Task: estimate the r²SCAN+D3(BJ) result for trigonal Mo₃S₃Se₂Te [P3m1, #156] (uniaxial [11̄00] strain of +0.8%).
Answer: frequency of the lowest Γ-point optical mode (negative values denote imaginary frequencies) 21.18 cm^-1

Task: estimate the HSE result for orthorhombic ZnNa₂KH₅ [Immm, #71] (-1.5% (001) biaxial strain, out-of-plane dimension fixed).
Answer: calculated band gap 1.92 eV

Task: estimate the mBEEF result for triclinic InAuSr [P1̄, #2].
Answer: N(E) within ~0.4 eV of EF 0.502 states/eV per atom

Experiment gives unstrained PtGe (Pnma) a volume of 16.14 Å³/atom (diffraction).
Task: estimate the SevenNet-0 (machine-learned potential) result for MnP-type PtGe [Pnma, #62] (+0.75% isotropic strain within the (100) plane).
Answer: cell volume per atom 16.9 Å3/atom

Q: What does GGA-PBEsol give for tetragonal CuPtZr₄ [I422, #97]?
A: The K0 is 136 GPa.

Task: estimate the GGA-PBEsol result for Zn6Ta3VO16 [Cm].
Answer: one-third of the trace of the high-frequency dielectric tensor 4.460 and mean long-wavelength refractive index 2.112

Task: estimate the HSE result for tetragonal VInO₄ [I4₁/a, #88] (lattice parameters set to ScVO₄ values).
Answer: frequency of the lowest Γ-point optical mode (negative values denote imaginary frequencies) 140.2 cm^-1

Q: What does r²SCAN give for tetragonal BaTe₃ [P4̄2₁m, #113]?
A: The frequency of the lowest Γ-point optical mode (negative values denote imaginary frequencies) is 40.56 cm^-1.

Q: What does r²SCAN give for CaAg3Ga [I4mm] (on the lattice of BaAg3Ga) (remark: without LO-TO splitting)?
A: The highest Γ-point phonon frequency is 159 cm^-1.

In the lab, CuAu (tetra-auricupride, P4/mmm) shows a density of 15.03 g/cm³.
Task: estimate the r²SCAN result for cubic CuAu [Pm3̄m, #221].
Answer: volumetric mass density 14.92 g/cm3, mean NN distance 2.661 angstrom, length of lattice vector a 3.072 angstrom and shortest interatomic distance involving Au 2.661 angstrom

Task: estimate the PET-OMAD-S (machine-learned potential) result for Cd2In3AlO8 [R-3m].
Answer: G_VRH 40.75 GPa, modulus of elasticity (Hill average) 111.6 GPa, stiffness matrix element C11 215.5 GPa, stiffness matrix element C12 129.4 GPa, stiffness matrix element C13 96.27 GPa and stiffness matrix element C33 207.0 GPa

Task: estimate the GGA-PBEsol result for tetragonal Ti₂BiLiO₆ [P4mm, #99].
Answer: frequency of the lowest Γ-point optical mode (negative values denote imaginary frequencies) 56.44 cm^-1, one-third of the trace of the high-frequency dielectric tensor 5.434, mean long-wavelength refractive index 2.331 and double refraction (ne − no) -0.061